First-principles data

At the GGA-PBEsol level, Ag3VSSe3 [R3m] shows a formation energy of -0.32 eV/atom.
At the GGA-PBEsol level, TiAu4Zn3 [I4/mmm] shows a formation energy of -0.25 eV/atom.
According to GGA-PBEsol, Ca2LaPt2PdPb3 [Amm2] has a formation energy of -0.74 eV/atom.
According to PET-OMAD-S (machine-learned potential), hafnium zirconium boride (HfZrB) [P2_1/m, no. 11] (P21/m atomic arrangement with 54% mixed pairs) has a formation energy of -0.53 eV/atom.
At the GGA-PBEsol level, Mg3Y4Co2 intermetallic [P2/m, no. 10] shows a formation energy of -0.16 eV/atom.
According to HSE, VSnO4 [Pmn21] has a formation energy of -2.02 eV/atom.
According to GGA-PBEsol, Ru2Si [P63/mmc] has a formation energy of -0.19 eV/atom.
According to GGA-PBEsol, lead tin zinc sulfide (PbSn2ZnS4) [Pmm2, no. 25] has a formation energy of -0.44 eV/atom.
At the TM level, Zr3TiSe2Te6 [P2/m] (remark: doubtful: it includes the strain energy of another functional's geometry) shows a formation energy of -0.99 eV/atom.
According to RPA@r2SCAN, CO2 [Cmce, no. 64] has a formation energy of -1.37 eV/atom.
At the MACE-MPA-0 (machine-learned potential) level, PtIr2Ge4 [R-3m] shows a formation energy of -0.32 eV/atom.
In experiments on GeTe (R3m), the formation enthalpy is -33.5 kJ/mol. At the GGA-PBEsol level, rock salt GeTe shows a formation energy of -0.09 eV/atom.
According to OFR2, Zr2Nb3Cr intermetallic [R-3m, no. 166] (remark: doubtful: it includes the strain energy of another functional's geometry) has a formation energy of 0.07 eV/atom.
According to PET-OMAD-S (machine-learned potential), Hg3ZnS4 [Amm2] has a formation energy of -0.33 eV/atom.
At the MACE-MPA-0 (machine-learned potential) level, gadolinium nickel tin germanide (GdNiSn4Ge2) [R-3m, no. 166] shows a formation energy of -0.19 eV/atom.
According to GGA-PBEsol, VAg8 intermetallic [I4/mmm, no. 139] has a formation energy of 0.16 eV/atom.
According to LAK, CoNi2In3 intermetallic [P4/mmm, no. 123] (remark: doubtful: it includes the strain energy of another functional's geometry) has a formation energy of 0.07 eV/atom.
According to HSE, LuAlB2O6 [R-3, no. 148] has a formation energy of -3.06 eV/atom.
At the DFT-LDA level, titanium tungsten aluminum carbide (Ti3W3Al2C4) [P3m1, no. 156] shows a formation energy of -0.60 eV/atom.
According to MACE-MPA-0 (machine-learned potential), BaCaCu4O6 [Pmm2] has a formation energy of -1.44 eV/atom.
At the rev-vdW-DF2 level, Hf2Te3SCl4 [Cm] shows a formation energy of -1.28 eV/atom.
Experiment gives NaZnF3 (Pnma) a formation enthalpy of -1341 kJ/mol, or -2.779 eV/atom (powder, 298 K, quantitative DTA of the reaction NaF + ZnF2). According to DFT-LDA, sodium zinc fluoride (NaZnF3) [R3c, no. 161] has a formation energy of -2.94 eV/atom.
According to HSE, potassium calcium mercury antimonide (KCaHgSb) [P-43m, no. 215] (remark: doubtful: it includes the strain energy of another functional's geometry) has a formation energy of -0.68 eV/atom.
At the rVV10 level, CrPt6Sn [P4/mmm] shows a formation energy of -0.25 eV/atom.